We ran r2SCAN on MoNiP2 (space group P63/mmc) and found that its E_f is -0.6 eV per atom. When Ca3VN3 (space group Cmcm) is calculated with G₀W₀@r2SCAN, the calculated QP gap at the G0W0 level is 1.67 eV. We ran r2SCAN+rVV10 on alpha-lead dioxide (space group Pbcn) and found that its bulk modulus B is 125 GPa. In the lab, PbO2 (Pbcn) shows a bulk modulus of 141 GPa (II). When silicon pyrophosphate (space group P63/m) is calculated with HSE06, the volume is 12 Å^3/atom. When SiP2O7 (P21/c) is measured, the volume is 11.01 Å³/atom (diffraction). We ran r2SCAN on the (130) surface of Sr2La2O5 (space group Cmcm) (on: cation) (remark: with the H2O split) and found that its E_ads (H2O, metal/metalloid ion site) is -1.92 eV and its cation-site adsorption energy of H2O relative to that of NH3 is -1.20 eV. We ran r2SCAN on the (111) surface of Zr4Ir2N (space group Fd-3m) (remark: on the Zr3N side of (111), O next to Zr, H to N) and found that its adsorption energy ΔE_ads of H2O dissociated into neighboring fragments, calculated with r2SCAN is -2.18 eV. When the Zr4Pd2N (110) surface (space group Fd-3m) is calculated with r2SCAN, the surface energy per unit area is 2.0 J/m^2. When the (001) surface of Sc7In8VSe16 (space group C2/m) is calculated with r2SCAN, the surface energy per unit area is 0.1 J/m^2. When the Zr5AlSb3 (21-30) surface (space group P63/mcm) is calculated with r2SCAN, the surface energy per unit area is 1.4 J/m^2. We ran r2SCAN on SrPd2Zn9 (space group I41/amd) and found that its lowest E_f (antisite pair) is 0.19 eV. When Ba2GdO4 (space group I4/mmm) is calculated with r2SCAN, the calculated VBM–CBM gap is 0.0 eV. When Ag3Cd2In3Se8 (space group P-4) is calculated with r2SCAN+rVV10, the crystallographic density D_x is 5.69 g/cm^3, the E_hull (compound itself excluded from the hull) is 2 meV/atom and the E_coh is 3.16 eV per atom. When the ZrTe2S (101) surface (space group P21/m) is calculated with rev-vdW-DF2, the surface energy per unit area is 0.2 J/m^2. When HfZrTi2As2 (space group I4mm) is calculated with r2SCAN, the E_f is -1.0 eV per atom. When the Nb48Si15As (110) surface (space group P1) is calculated with r2SCAN, the surface energy per unit area is 2.2 J/m^2. When NiAgSn2 (space group P-3m1) is calculated with r2SCAN, the net spin moment is 0.0 μB/atom.